Simulation summary

Q: What does DFT (r2SCAN) give for tetragonal OsPb₂O₄ in P4₂/mbc, No. 135?
A: The volume is 16.8 Å³ per atom.

Q: What does DFT (r2SCAN) give for trigonal Cr₃MoC₂ in P3̄m1, No. 164?
A: The volume is 10.8 Å³ per atom.

Q: What does DFT (r2SCAN) give for rhombohedral Mn₂Ti₃C in R32, No. 155?
A: The volume is 13.8 Å³ per atom.

Q: What does DFT (r2SCAN) give for Nb3Ge5 in I-42m?
A: The volume is 16.7 Å³ per atom.

Q: What does DFT (r2SCAN) give for orthorhombic MgBH₃ in Pnma, No. 62?
A: The volume is 8.9 Å³ per atom.

Task: estimate the r2SCAN+rVV10 result for orthorhombic PtZn₃O₅ in Pmn2₁, No. 31.
Answer: volume 11.2 Å³ per atom

Task: estimate the r2SCAN+U result for orthorhombic WO₂ in Pmna, No. 53.
Answer: volume 12.3 Å³ per atom
In the lab, WO2 (P21/c) shows a volume of 11.09 Å³/atom (diffraction).

Task: estimate the r2SCAN+rVV10 result for monoclinic ordered CuSe₀.₂S₀.₈ in C2/m, No. 12.
Answer: volume 17.0 Å³ per atom

Q: What does r2SCAN+rVV10 give for cubic Co₄Mo₃MgGe₄ in P4̄3m, No. 215?
A: The volume is 14.6 Å³ per atom.

Task: estimate the DFT (r2SCAN) result for VRu2B in P63/mmc.
Answer: volume 12.1 Å³ per atom

Q: What does r2SCAN+rVV10 give for monoclinic Sn₂YS₃Cl in Cm, No. 8?
A: The volume is 26.2 Å³ per atom.

Q: What does r2SCAN+U give for monoclinic Co₂NaO₄ in P2₁/m, No. 11?
A: The volume is 10.8 Å³ per atom.

Q: What does r2SCAN+rVV10 give for BiCu4O4 in P-1?
A: The volume is 12.6 Å³ per atom.

Task: estimate the DFT (r2SCAN) result for monoclinic Hf₂SiO₆ in P2/c, No. 13.
Answer: volume 11.8 Å³ per atom

Q: What does DFT (r2SCAN) give for cubic CrRu₂Si in Fm3̄m, No. 225?
A: The volume is 12.7 Å³ per atom.

Task: estimate the DFT (r2SCAN) result for rhombohedral AlDy₂FrO₅ in R32, No. 155.
Answer: volume 15.6 Å³ per atom

Task: estimate the r2SCAN+U result for BaNi2HfO6 in Cm.
Answer: volume 12.3 Å³ per atom

Task: estimate the DFT (r2SCAN) result for orthorhombic GaCoB in Immm, No. 71.
Answer: volume 11.3 Å³ per atom

Task: estimate the DFT (r2SCAN) result for rhombohedral In₂BaGe₆As₂ in R3̄m, No. 166.
Answer: volume 26.1 Å³ per atom

Q: What does r2SCAN+U give for tetragonal OsCuO₃ in I4₁22, No. 98?
A: The volume is 12.8 Å³ per atom.

Q: What does DFT (r2SCAN) give for hexagonal Ru₂BaO₅ in P6̄m2, No. 187?
A: The volume is 12.7 Å³ per atom.

Task: estimate the r2SCAN+rVV10 result for Zr2Te3F2 in P-6m2.
Answer: volume 23.4 Å³ per atom

Q: What does DFT (r2SCAN) give for CrNb6O4 in I4mm?
A: The volume is 13.2 Å³ per atom.

Q: What does DFT (r2SCAN) give for BaFeN in Cmcm?
A: The volume is 22.8 Å³ per atom.